First-principles data

| crystal | symmetry | system | expt. | method | result |
|---|---|---|---|---|---|
| orthorhombic ordered Ga0.5Al0.5As | Pna21 | - | - | r²SCAN+rVV10 | density ρ 4.52 g cm⁻³; energy relative to competing phases 13 meV per atom; energy of cohesion 3.74 eV per atom |
| monoclinic BiPb3AgTe5 | Cm | - | - | r²SCAN+rVV10 | magnetization M 0.00 μ_B/atom |
| tetragonal Hf3ScC4 | I4/m | - | - | r²SCAN | magnetization M 0.00 μ_B/atom |
| cubic ZrGe | P213 | - | - | r²SCAN | density ρ 6.92 g cm⁻³; energy relative to competing phases 319 meV per atom; energy of cohesion 5.34 eV per atom; density of states at the Fermi energy 0.76 per eV per atom |
| monoclinic V11BiBa18O48 | Cm | neutral O vacancy, μ_O at the O-rich limit | - | r²SCAN | ΔE_f 0.36 eV |
| Ir3O7 | P21/c | - | - | r²SCAN | atomic volume 10.8 Å3/atom |
| K2CaOsO6 | Fm-3m | - | - | r²SCAN | density ρ 4.70 g cm⁻³; energy relative to competing phases -42 meV per atom; energy of cohesion 4.76 eV per atom |
| cubic NiWTi2(221) surface | Fm-3m | treated as non-magnetic | - | GGA-PBEsol | surface energy γ 2.74 J/m2 |
| Ba2O(N3)F | C2/c | - | - | HSE | computed bandgap energy 5.01 eV |
| triclinic Zr10Hf6LiO29N | P1 | - | - | r²SCAN | computed bandgap energy 1.14 eV |
| monoclinic Sc6GeS3(100) surface | P21/m | - | - | r²SCAN+rVV10 | surface energy γ 1.24 J/m2 |
| corundum-type Ti2O3 | R-3c | - | density = 4.56 g/cm³, cohesive energy = 6.641 eV per atom (heats of formation) | r²SCAN | density ρ 4.63 g cm⁻³; energy of cohesion 6.74 eV per atom; density of states at the Fermi energy 0.215 per eV per atom |
| orthorhombic AlPtTi | Pnma | - | - | r²SCAN | magnetization M 0.00 μ_B/atom |
| Lu2CrO6 | P21/m | - | - | r²SCAN+U | density ρ 7.22 g cm⁻³; energy relative to competing phases -27 meV per atom |
| tetragonal TiMg2O4 | - | O vacancy | - | r²SCAN, against HSE06's band edges | donor energy level below the bottom of the conduction band 1.16 eV; trap depth of the deepest defect level, relative to the nearest band edge 1.50 eV |
| LiAgZn4Al2O8 | P21/c | - | - | r²SCAN | ΔE_f -2.06 eV per atom |
| monoclinic Fe3MoB4 | Pm | - | - | r²SCAN | bulk modulus 239 GPa |
| Al2O3 | Pna21 | - | Al2O3 (R-3c): band gap = 8.8 eV | GW (G0W0@r²SCAN) | computed bandgap energy 8.56 eV |
| V7(BO3)8 | R-3 | - | - | r²SCAN+U | density ρ 3.82 g cm⁻³; energy relative to competing phases 45 meV per atom |
| FeAl7Mo8O24 | Pm | - | - | r²SCAN+U | atomic volume 12.1 Å3/atom |
| orthorhombic AlDyO3 | Pnma | ion: H, by: interstitial, directions: 3 | - | a learned potential (on structures that it relaxed and DFT didn't) | 3D migration barrier of interstitial H (machine-learning potential) 0.65 eV |
| Na7Li | P4/mmm | - | - | r²SCAN | ΔE_f 0.01 eV per atom |
| orthorhombic NiLuSi2 | Cmcm | - | - | r²SCAN | ΔE_f -0.81 eV per atom |
| rhombohedral GaRbSe3 | R-3 | - | - | r²SCAN+rVV10 | ΔE_f -0.86 eV per atom |